Simulation summary

- SrFe2ZrO6 in Pmn21, (110) surface, 8.8 Å film: DFT-r2SCAN (remark: not the ground state) CBM depth below vacuum 3.7 eV
- IrNi4Pd3Si8 in Cm, neutral carbon interstitial (C(i)), 32-atom cell, from the pure elements: PET-OMat-S (machine-learned potential) E_f 2.3 eV
- ZnSe (zinc selenide), niobium substitutional on zinc (Nb(Zn)), 1 in 16: PBEsol+DMFT long-time d-shell moment in the paramagnet (maximum over sites) 2.576 μ_B, maximum short-time (τ = 0) d-shell moment 2.785 μ_B
- AsCuPd2 in Fm-3m: r2SCAN+SOC density of states within about 0.4 eV of the Fermi energy 0.395 states/eV per atom
- CuInY in P31m, zinc substitutional on copper (Zn(Cu)) (next to 3 In and 6 Y), 1 in 9: DFT-PBEsol substitution energy E_sub -0.1 eV
- PdNiSn4 in P4/mmm, (101) surface, 11.0 Å film: DFT-HSE06 (remark: doubtful: it includes the strain energy of another functional's geometry) surface energy 0.6 J m⁻²
- K2Li2S4Th in C2/m, barium substitutional on potassium (Ba(K)), 1 in 8: MS0 (remark: doubtful: the moment doesn't fit the electron count, so bands are partly filled on this k-mesh) net spin magnetisation per cell 0.776 μ_B, largest atomic spin magnetic moment 0.184 μ_B
- TlHBr2 in I4/mcm, (100) surface, 3.7 Å film: DFT-r2SCAN surface energy 0.2 J m⁻²
- Ga6Al2NP7 in R3m, S substituting for P (site 3 of 7), 1 in 21: PET-OMAD-S (machine-learned potential) substitution energy E_sub -0.5 eV
- Sn2Te5 in C2/m, (010) surface, 10.7 Å film: DFT-PBEsol (remark: doubtful) E_vac − EF 4.3 eV
- Cd2EuSb2 in P-3m1, (0001) facet, 14.9 Å film: DFT-HSE06 (remark: doubtful) calculated bandgap energy 0.5 eV; vs measured: bulk Cd2EuSb2 (P-3m1): band gap 0.52 eV (4 K, infrared transmission edge)
- VNiGe in P63mc, Cr substituting for V, 1 in 12: PBEsol+DMFT long-time d-shell moment in the paramagnet (maximum over sites) 2.688 μ_B, maximum short-time (τ = 0) d-shell moment 3.139 μ_B
- C15 TaV2 in Fd-3m, Bi substituting for Ta, 25% Bi: vdW-DF-cx density of states within about 0.4 eV of the Fermi energy 1.075 states/eV per atom
- YZrB4 in P6/mmm, (11-20) surface, 9.6 Å film: SG4 (remark: doubtful: it includes the strain energy of another functional's geometry) surface energy 3.2 J m⁻²
- Pt3O4 (platinum(II,IV) oxide) in Pm-3n, (1 1 1) facet, 6.4 Å film: DFT (LDA) density of states within about 0.2 eV of the Fermi energy 0.861 states/eV per atom
- F6LiRbRh in P312: DFT-PBEsol elastic stiffness constant C44 13.32 GPa, largest atomic spin magnetic moment 0.589 μ_B, Poisson's ratio νH in the Hill approximation 0.316, polycrystalline longitudinal elastic wave velocity vl 3.452 km/s, isotropic aggregate VS 1.790 km/s, Debye temperature derived from elastic moduli 235.5 K
- GaPt6Ti in P4/mmm: mBEEF density of states within about 0.4 eV of the Fermi energy 0.459 states/eV per atom
- MgZn3O4 in P21/m, (010) surface, 6.0 Å film: DFT (LDA) (remark: doubtful: it includes the strain energy of another functional's geometry) surface energy 2.2 J m⁻²
- CNb2P MAX phase, (11-20) facet, 6.5 Å film: MACE-MPA-0 (machine-learned potential) surface energy 2.1 J m⁻²
- Br2ClIn in C2, 2D form, 3 layers: DFT (LDA) calculated minimum direct band gap 2.796 eV
- Se8Sn2TaZr in P2/m: rVV10 bulk modulus K 34 GPa
- Ga6HfPt in R-3m, neutral vacancy on the platinum sublattice (V(Pt)), 32-atom cell: DFT-PBEsol density of states within about 0.4 eV of the Fermi energy 0.344 states/eV per atom
- CaO6Y2Zr in R3, lutetium substitutional on yttrium (Lu(Y)) (site 2 of 2), 1 in 8: r2SCAN+D3(BJ) substitution energy E_sub 0.1 eV
- Au2Ba4Cu in C2/m: DFT-PBEsol density of states within about 0.4 eV of the Fermi energy 0.775 states/eV per atom, VRH shear modulus G 9.86 GPa, E_VRH 25.67 GPa, highest phonon frequency at q = 0 for the cell used in the calculation 160.2 cm⁻¹, Poisson's ratio νH in the Hill approximation 0.301, polycrystalline longitudinal elastic wave velocity vl 2.328 km/s
- CsCl-type uranium antimonide, arsenic substitutional on antimony (As(Sb)), 1 in 16: DFT-PBEsol density of states within about 0.4 eV of the Fermi energy 2.465 states/eV per atom, DOS spin polarization near EF 77.24 %, net spin magnetisation per cell 44.7 μ_B, largest atomic spin magnetic moment 2.337 μ_B
- Ga5O8Zn in I-4m2, neutral vacancy on the oxygen sublattice (V(O)) (next to 4 Ga), 28-atom cell, from the pure elements: SOGGA (remark: doubtful: it includes the strain energy of another functional's geometry) E_f 4.1 eV
- Cu2HfRb2Te4 in C2/m, (0 1 0) facet, 8.3 Å film: DFT-r2SCAN calculated minimum direct band gap 1.459 eV
- Ga3Ge2Mg3Pt in P-62m, (10-10) facet, 5.8 Å film: r2SCAN+D3(BJ) density of states within about 0.2 eV of the Fermi energy 0.319 states/eV per atom
- AgAl3Ni2 in P4/mmm, (1 1 0) facet, 6.1 Å film: DFT-PBEsol E_vac − EF 4.7 eV
- La3Ru2Sn7 in P2/m, In substituting for Sn (site 3 of 4), 1 in 14: DFT-PBEsol density of states within about 0.4 eV of the Fermi energy 0.651 states/eV per atom
- Al6Ta in I4/mmm: DFT (LDA) calculated bandgap energy 0.0 eV
- thortveitite-type indium germanate, lithium substitutional on germanium (Li(Ge)), 1 in 6: DFT-r2SCAN substitution energy E_sub 6.7 eV